DFT results

formula & space group & system & theory & theoretical minimum vertical band gap [eV] & lab value \\
\hline
monoclinic InScAl2O6 & P21/c & biaxial ε_∥ = -1%, (001) plane & PBE & 2.063 & - \\
3C-SiC & F-43m & biaxial ε_∥ = -1%, (111) plane & PBE & 4.486 & unstrained SiC (cubic, F-43m): smallest direct gap = 6.0 eV (300 K) \\
GaAsP2 & - & sheet, uniaxially strained by +0.75% along a shortest lattice vector & WC & 0.259 & - \\
arsenopyrite FeAsS & - & - & GW (G0W0@PBE) & 1.093 & band gap = 0.78 eV \\
trigonal ordered Mg0.5Zn0.5O & P3m1 & biaxial ε_∥ = +1.5%, (0001) plane & HSE06@PBE & 3.567 & Mg0.5Zn0.5O (alloy, P63mc): band gap = 4.5 eV (film) \\
TiSn2S4Se2 & - & sheet & PW91 & 0.614 & - \\
tetragonal ordered W0.75Mo0.25O3 & I4mm & - & HSE06@PBE & 1.995 & - \\
monoclinic LiAgF4 & P21/c & - & r2SCAN+D3(BJ) & 2.042 & - \\